In the lab, Ta2O5 (Amm2) shows a band gap of 4.0 eV (powder, diffuse reflectance). DFT (PBE) predicts that Ta₂O₅ [Pmm2, orthorhombic] has a calculated smallest direct gap of 2.715 eV.
MACE-MPA-0 (machine-learned potential) gives LiNb₂O₅ [Cmmm, orthorhombic] (+2.25% uniaxial strain along [010]) (remark: doubtful: it relaxed to a cell whose proportions differ from the given one's by over 8%) an energy relative to the unstrained structure of 1.301 meV/atom and a uniaxial normal stress (compression negative) of 1.455 GPa.
DFT (PBEsol) predicts that Ga₅AlN₆ [R3, rhombohedral] has a volume of 11 A^3/atom.
DFT (r2SCAN) gives YNi2Si2 [I4/mmm] (at 8 GPa) a calculated energy gap of 0.0 eV.